DFT results

## NaSc2BiO6 (R3)
DFT-r2SCAN results
lowest zone-centre optic mode frequency (negative when imaginary): 148.7 1/cm

## TiCr2 (Fd-3m), -1.5% biaxial strain in the (001) plane
DFT-r2SCAN results
remark: without LO-TO splitting
ω_max(Γ): 422 1/cm

## A15 Fe (Pm-3n), +2.4% biaxial strain in the (001) plane
DFT-HSE06 results
electronic density of states near the Fermi level (within about 0.2 eV): 0.347 states/eV per atom
spin polarisation in the vicinity of the Fermi level: -33.67 %
maximum local spin moment: 3.197 Bohr magnetons
energy relative to the unstrained structure: 13.83 meV atom⁻¹
average in-plane stress (tensile positive): 7.337 GPa
measured: unstrained Fe (γ (fcc)): ordered moment = 0.7 μB (for Fe, precipitates in fcc copper, 1.5-4.6 K, neutron diffraction)

## zinc-blende BP (F-43m)
PBEsol+D3(BJ) results
volume per atom: 11.3 Å3/atom
measured: volume = 11.68 Å³/atom (diffraction)

## Hg2SnGeP4 (No. 82)
SevenNet-0 (machine-learned potential) results
volume per atom: 24.8 Å3/atom

## CaNiAsN (No. 129)
DFT-PBEsol results
formation enthalpy: -0.72 eV/atom

## TiNbSe4 (No. 10)
GFN1-xTB (tight binding) results
remark: doubtful: it relaxed to a cell whose proportions differ from the given one's by over 8%; without LO-TO splitting
ω_max(Γ): 290 1/cm

## NaTaN2 (I-42d)
PET-MAD-S 1.6 (machine-learned potential) results
incompressibility: 62 GPa

## SrAl2HfO6 (No. 146)
DFT-HSE06 results
remark: without LO-TO splitting
ω_max(Γ): 753 1/cm

## L12 TiRh3
DFT (LDA) results
electronic density of states near the Fermi level (within about 0.2 eV): 0.902 states/eV per atom
average electron speed at the Fermi level: 4.157 10⁵ m/s

## Mg3Pd6Ag2Au (No. 12), biaxially strained by +1.6% in the (001) plane
SevenNet-l3i5 (machine-learned potential) results
volume per atom: 16.6 Å3/atom

## Li2O (Fm-3m), +4.5% uniaxial strain along [001], other dimensions held
DFT-PBEsol results
remark: without LO-TO splitting
ω_max(Γ): 532 1/cm
measured: unstrained Li2O (antifluorite, Fm-3m): highest zone-centre phonon = 520 cm⁻¹ (powder, Raman spectroscopy)